Simulation summary

* SnMo6Te6 [C2/m], 119Sn Mössbauer spectrum: r2SCAN+rVV10 Sn Mössbauer shift δ (w.r.t. CaSnO3 or SnO2) 3.65 mm/s, ΔE_Q(Sn) 0.75 mm/s, principal component of the electric field gradient at the tin site -8.90 ×10²¹ V/m², EFG asymmetry (Sn) 0.24
* orthorhombic Ag5CuCa6 [Cmmm, #65]: r2SCAN minimum Ca–Cu interatomic distance 3.12 Å, minimum Ca–Ag interatomic distance 3.15 Å
* orthorhombic Ba3BPS7 [Pnma, #62]: r2SCAN+rVV10 slope of E_g versus pressure -23.1 meV/GPa, calculated volume deformation potential of the band gap a_V 0.85 eV, calculated volume deformation potential of the minimum direct band gap 0.88 eV, B 36.8 GPa
* hexagonal indium monosulfide [P-6m2, #187]: HSE06 calculated minimum vertical gap between the valence and conduction bands 1.66 eV, bandgap calculated with spin–orbit coupling (SOC) 1.66 eV; vs experiment: InS (orthorhombic, Pnnm): band gap = 2.11 eV (single crystal, 10 K, optical absorption); InS (β, orthorhombic): smallest direct gap = 2.58 eV
* PdPtB [Pmn21]: r2SCAN interband contribution to ε_2 at 3 eV 11, interband contribution to ε_2 at 5 eV 11
* tetragonal MnBaSbF [P4/nmm, #129]: r2SCAN+rVV10 average electron effective mass 2.10 mₑ
* tetragonal Ru2FeV3 [P4/mmm, #123]: r2SCAN ⟨q_Bader⟩(V) 1.00 e, ⟨q_Bader⟩(Fe) -0.65 e, ⟨q_Bader⟩(Ru) -1.17 e
* monoclinic V5CrO12 [C2, #5]: r2SCAN+U principal component of the electric field gradient at the chromium site -4.55 ×10²¹ V/m², EFG asymmetry (Cr) 0.27, Cr NQCC (absolute value) 16.5 MHz, highest nuclear quadrupole resonance frequency of chromium 8.35 MHz